With optB88-vdW, we obtain for antifluorite magnesium stannide (+3% shear strain between [001] and [110]) (remark: doubtful: differences from other cells or methods may come from unequal k-meshes, smearings or other settings; without LO-TO splitting) a highest zone-center phonon of 233 cm⁻¹. In experiments on unstrained Mg2Sn (antifluorite, Fm-3m), the highest zone-centre phonon is 221 cm⁻¹ (ceramic, 300 K, Raman spectroscopy).
Calculations on NiSc in Pm-3m (+3% biaxial strain in the (001) plane) with DFT-LDA (remark: without LO-TO splitting) yield a highest zone-center phonon of 186 cm⁻¹.
Calculations on Al3 As4 In4 P3 in #160 with GFN1-xTB (tight binding) (remark: without LO-TO splitting) yield a highest zone-center phonon of 421 cm⁻¹.
Calculations on cubic perovskite CsHgF3 in #221 (-1.2% biaxial strain in the (001) plane) with DFT (PBEsol) (remark: without LO-TO splitting) yield a highest zone-center phonon of 392 cm⁻¹.
With DFT-LDA, we obtain for AgAuS in Cmcm (remark: without LO-TO splitting) a highest zone-center phonon of 288 cm⁻¹.
With PET-OMat-S (machine-learned potential), we obtain for Al8 Ca1 Y1 in #65 (remark: without LO-TO splitting) a highest zone-center phonon of 401 cm⁻¹.
Calculations on Hf1 S2 Se2 Sn1 in #10 (+3% biaxial strain in the (100) plane, other dimensions held) with PET-OMat-S+D3(BJ) (machine-learned potential) (remark: without LO-TO splitting) yield a highest zone-center phonon of 285 cm⁻¹.
With DFT-LDA, we obtain for α-titanium (+0.8% biaxial strain in the (0001) plane) (remark: without LO-TO splitting) a highest zone-center phonon of 217 cm⁻¹.
With DFT (PBEsol), we obtain for NaO in P-62m (remark: without LO-TO splitting) a highest zone-center phonon of 869 cm⁻¹. Measurements on it find a highest zone-centre phonon of 794 cm⁻¹ (powder, Raman).
Calculations on zinc-blende tantalum monocarbide with PET-OMAD-S (machine-learned potential) (remark: without LO-TO splitting) yield a highest zone-center phonon of 644 cm⁻¹.
Calculations on Hg1 K4 P2 in #166 with DFT (PBE) (remark: without LO-TO splitting) yield a highest zone-center phonon of 312 cm⁻¹. In the lab, Hg1 K4 P2 (R-3m) shows a highest zone-centre phonon of 341 cm⁻¹ (powder, far-infrared absorption).
Calculations on ZnTe in F-43m with DFT (PBE) (remark: without LO-TO splitting) yield a highest zone-center phonon of 169 cm⁻¹. In experiments on ZnTe (F-43m), the highest zone-centre phonon is 177 cm⁻¹ (zinc blende, single crystal, 300 K, off-resonance Raman).
With SevenNet-l3i5 (machine-learned potential), we obtain for Al1 As1 In1 P1 in #160 (remark: without LO-TO splitting) a highest zone-center phonon of 358 cm⁻¹.
Calculations on ordered GaP0.75Sb0.25 in #38 with GFN1-xTB (tight binding) (remark: without LO-TO splitting) yield a highest zone-center phonon of 310 cm⁻¹.
With r2SCAN meta-GGA, we obtain for ordered Sn0.125Si0.875 in #38 (-2% biaxial strain in the (001) plane) (remark: without LO-TO splitting) a highest zone-center phonon of 510 cm⁻¹.
Calculations on Rh1 Ti1 in #221 (on the lattice of FeRh) with DFT (PBEsol) (remark: without LO-TO splitting) yield a highest zone-center phonon of 250 cm⁻¹.
With PET-OMat-S+D3(BJ) (machine-learned potential), we obtain for F4 K1 Na1 Ni1 in #107 (remark: without LO-TO splitting) a highest zone-center phonon of 489 cm⁻¹.
Calculations on Al4 Ba1 in #139 (+1.5% biaxial strain in the (001) plane) with DFT-LDA (remark: without LO-TO splitting) yield a highest zone-center phonon of 339 cm⁻¹.
Calculations on Lu1 Te2 Tl1 in #166 with DFT (PBEsol) (remark: without LO-TO splitting) yield a highest zone-center phonon of 149 cm⁻¹.
With r2SCAN+rVV10, we obtain for graphite (C) in P63/mmc (+1% biaxial strain in the (0001) plane) (remark: without LO-TO splitting) a highest zone-center phonon of 1515 cm⁻¹. As measured, unstrained C (P63/mmc) has a highest zone-centre phonon of 1338 cm⁻¹ (polycrystal, UV Raman).
Calculations on TaWC in P3m1 with DFT (PBEsol) (remark: without LO-TO splitting) yield a highest zone-center phonon of 682 cm⁻¹.
With MACE-MPA-0 (machine-learned potential), we obtain for Br2 Cu1 H1 Mg1 in #10 (remark: without LO-TO splitting) a highest zone-center phonon of 1413 cm⁻¹.
Calculations on titania in #137 (on the lattice of HfO2) with DFT (PBE) (remark: without LO-TO splitting) yield a highest zone-center phonon of 558 cm⁻¹. When unstrained TiO2 (rutile, P42/mnm) is measured, the highest zone-centre phonon is 826 cm⁻¹ (Raman-active B2g mode).
Calculations on In1 N6 Sc2 Y3 in #8 with SevenNet-l3i5 (machine-learned potential) (remark: without LO-TO splitting) yield a highest zone-center phonon of 587 cm⁻¹.
Calculations on nickel monosilicide in #59 (-1.2% uniaxial strain along [010]) with DFT (PBEsol) (remark: without LO-TO splitting) yield a highest zone-center phonon of 415 cm⁻¹. Experiment gives NiSi (Pnma) a highest zone-centre phonon of 398 cm⁻¹ (film, Raman scattering at room temperature).
Calculations on lithium hexafluorostannate in #162 (+0.5% uniaxial strain along [11-20]) with DFT (PBE) (remark: without LO-TO splitting) yield a highest zone-center phonon of 530 cm⁻¹.
With DFT (PBEsol), we obtain for B4 N3 P1 in #8 (-1.5% biaxial strain in the (001) plane) (remark: without LO-TO splitting) a highest zone-center phonon of 1098 cm⁻¹.
With DFT (PBE), we obtain for α-quartz SiO2 in P3121 (at 5 GPa) (remark: without LO-TO splitting) a highest zone-center phonon of 1119 cm⁻¹. In the lab, SiO2 (P3221) at ambient pressure shows a highest zone-centre phonon of 1157 cm⁻¹ (1.5 K, infrared reflectivity fit).
Calculations on Heusler TiFe2Sn in Fm-3m with DFT-LDA (remark: without LO-TO splitting) yield a highest zone-center phonon of 277 cm⁻¹.
With PET-OMat-S (machine-learned potential), we obtain for hexagonal gallium(III) nitride (+1.5% uniaxial strain along [11-20]) (remark: without LO-TO splitting) a highest zone-center phonon of 666 cm⁻¹. In the lab, unstrained GaN (P63mc) shows a highest zone-centre phonon of 692 cm⁻¹ (300 K, inelastic x-ray scattering).
Calculations on O6 Sc1 Sn2 Ta1 in #25 (on the lattice of ScPb2TaO6) with DFT (PBE) (remark: without LO-TO splitting) yield a highest zone-center phonon of 714 cm⁻¹.
Calculations on bismuth antimonide in #160 (+4.5% biaxial strain in the (11-20) plane, other dimensions held) with PET-OMat-S (machine-learned potential) (remark: without LO-TO splitting) yield a highest zone-center phonon of 110 cm⁻¹.